{"formula": "α-As2Te3", "xc": "rev-vdW-DF2", "energy of formation [eV per atom]": -0.01, "experiment": "formation enthalpy -37.7 kJ/mol (monoclinic, 298.15 K)"}
{"formula": "hexagonal TaReB", "sg": "P-62m", "xc": "r2SCAN meta-GGA", "bulk modulus [GPa]": 329}
{"formula": "monoclinic YFeScCrN4", "sg": "P21/m", "xc": "r2SCAN meta-GGA", "energy of formation [eV per atom]": -1.26}
{"formula": "trigonal CaMn2As2", "sg": "P-3m1", "xc": "r2SCAN meta-GGA", "volume [Å³ per atom]": 21.5}
{"formula": "orthorhombic RhSe2", "sg": "Pnnm", "xc": "r²SCAN+rVV10", "energy of formation [eV per atom]": -0.46}
{"formula": "orthorhombic Ni5B3", "sg": "Amm2", "xc": "r2SCAN meta-GGA", "density [g/cm³]": 7.92, "energy above competing phases [meV/atom]": 46, "cohesive energy [eV/atom]": 5.47, "states at Fermi level [per eV per atom]": 0.47}
{"formula": "tetragonal NiAl3SiN5", "sg": "P-421m", "xc": "r2SCAN meta-GGA", "density [g/cm³]": 3.93, "energy above competing phases [meV/atom]": 55, "cohesive energy [eV/atom]": 5.63}
{"formula": "rhombohedral BiSiSe3", "sg": "R-3", "xc": "r²SCAN+rVV10", "net moment [μB per atom]": 0.00}
{"formula": "orthorhombic InWN3", "sg": "Cmme", "xc": "r2SCAN meta-GGA", "energy of formation [eV per atom]": -0.18}
{"formula": "orthorhombic TlBaF5", "sg": "P212121", "xc": "r²SCAN+rVV10", "net moment [μB per atom]": 0.00}
{"formula": "orthorhombic InTa3N6", "sg": "Pbcm", "xc": "r2SCAN meta-GGA", "computed band gap [eV]": 0.00}
{"formula": "In2WO5(O2)", "sg": "P21/c", "xc": "r²SCAN+rVV10", "energy of formation [eV per atom]": -1.82}
{"formula": "MnSi2", "sg": "C2/m", "xc": "r2SCAN meta-GGA", "energy of formation [eV per atom]": -0.23}
{"formula": "hexagonal Y4Sc5Zr2Rh9B16", "sg": "P6/mmm", "case": "temperature: 1600", "xc": "PET-MAD", "difference between the largest and the smallest expansion along the cell's axes, from 300 K to 1600 K, in dynamics under a universal potential [10⁻⁶/K]": 0.7}
{"formula": "Co2FeAl", "sg": "P4/mmm", "case": "(102) surface", "xc": "r2SCAN meta-GGA", "surface energy [J/m²]": 2.48}
{"formula": "BaNi2SiO6", "sg": "R-3m", "xc": "r²SCAN+U", "remark": "the magnetic order is undecided", "size of the spin polarisation at Fermi level [%]": 51}
{"formula": "monoclinic K3MnGa2O6(OH)4", "sg": "Cm", "xc": "r2SCAN meta-GGA", "computed band gap [eV]": 0.50}
{"formula": "MnTe", "sg": "P4/nmm", "xc": "r²SCAN+rVV10", "computed least direct gap [eV]": 1.76, "experiment": "MnTe (NiAs type, P63/mmc): smallest direct gap 1.3 eV (approximate)"}
{"formula": "tetragonal PtHg2", "sg": "P4/mmm", "xc": "r2SCAN meta-GGA", "energy of formation [eV per atom]": -0.11, "experiment": "formation enthalpy -0.1534 eV/atom (quoted)"}
{"formula": "BaSiN2", "sg": "Cmce", "case": "(010) surface", "xc": "r2SCAN meta-GGA", "surface energy [J/m²]": 0.52}
{"formula": "monoclinic Ga8C", "sg": "P21", "xc": "r2SCAN meta-GGA", "density [g/cm³]": 5.60, "energy above competing phases [meV/atom]": 45, "cohesive energy [eV/atom]": 3.32, "states at Fermi level [per eV per atom]": 0.18}
{"formula": "orthorhombic La2AlWN5", "sg": "Imm2", "xc": "r2SCAN meta-GGA", "net moment [μB per atom]": 0.00}
{"formula": "triclinic Bi2MoO5", "sg": "P1", "xc": "r²SCAN+rVV10", "energy of formation [eV per atom]": -1.66}
{"formula": "(1 1 2)-oriented monoclinic Ca2NbMoO6 surface", "sg": "P21/c", "xc": "r2SCAN meta-GGA", "surface energy [J/m²]": 1.45}